First-principles data

GaBr [P-3m1]; r²SCAN+rVV10; E_f: -0.45 eV per atom
TaGa4 [Im-3m, No. 229]; PBEsol; E_f: 0.07 eV per atom
PtSnS [Pmn21, No. 31]; r²SCAN; E_f: -0.64 eV per atom
SrAl2SiP [P3m1, No. 156]; r²SCAN; E_f: -0.54 eV per atom
CaPb2AuO6 [Cmmm, No. 65]; r²SCAN; E_f: -1.32 eV per atom
Ba2Pb [Pnma, No. 62]; HSE06; E_f: -0.68 eV per atom; vs expt.: formation enthalpy -201 kJ/mol
NaCu2Si2 [I4/mmm, No. 139]; r²SCAN; E_f: -0.04 eV per atom
KGeF3 [P21/m, No. 11]; HSE06+D3; E_f: -2.57 eV per atom
RbClF [I4/mmm, No. 139]; r²SCAN+rVV10; E_f: -2.06 eV per atom
SrIn [Pm-3m]; r²SCAN; E_f: -0.54 eV per atom
PdBeSi3 [P-4m2]; r²SCAN; E_f: 0.15 eV per atom
BiSI [C2/m]; rev-vdW-DF2; E_f: -0.43 eV per atom; vs expt.: BiSI (Pnma): formation enthalpy -120 kJ/mol (at 298 K, by electromotive force measurements)
CdBrF [R-3m]; r²SCAN+D4; E_f: -1.78 eV per atom
NaCaPtH6 [F-43m]; r²SCAN; E_f: -0.48 eV per atom
ThVB4 [Pbam, No. 55]; PBEsol; E_f: -0.71 eV per atom
SrPd2Si2 [I4/mmm, No. 139]; r²SCAN; E_f: -0.76 eV per atom
NaN3 [I4/mcm]; r²SCAN; E_f: -0.09 eV per atom; vs expt.: NaN3 (R-3m): formation enthalpy 21.7 kJ/mol (298.15 K)
Nd3HfSb5 [P63/mcm, No. 193]; r²SCAN+rVV10; E_f: -1.11 eV per atom
Ba2HfPoO6 [R-3, No. 148]; r²SCAN; E_f: -2.78 eV per atom
Cs3AuPb4 [Pmmn, No. 59]; r²SCAN; E_f: -0.40 eV per atom
LiBePdBr5 [Cm, No. 8]; r²SCAN+rVV10; E_f: -0.96 eV per atom
lithium chromium oxide (LiCrO2) [Fd-3m, No. 227]; r²SCAN; E_f: -2.43 eV per atom
Zr2PN [P63/mmc, No. 194]; PBEsol; E_f: -1.64 eV per atom
BaSeS3 [R3m, No. 160]; r²SCAN; E_f: -0.96 eV per atom
TlLaSe2 [Fd-3m, No. 227]; r²SCAN+rVV10; E_f: -1.64 eV per atom
TaHS2 [P63/mmc, No. 194]; rev-vdW-DF2; E_f: -0.94 eV per atom
Na3LiPd2H9 [P-3m1, No. 164]; r²SCAN; E_f: -0.25 eV per atom
Ta2Te [P4/nmm, No. 129]; r²SCAN+D4; E_f: -0.26 eV per atom
Ti2NbH2 [I4/mmm, No. 139]; r²SCAN; E_f: -0.24 eV per atom
InO(OH) [Pmn21]; r²SCAN; E_f: -1.57 eV per atom
LiBaSrAu [Pmmn, No. 59]; r²SCAN; E_f: -0.42 eV per atom
NaTi2SbO6 [R3, No. 146]; r²SCAN; E_f: -2.62 eV per atom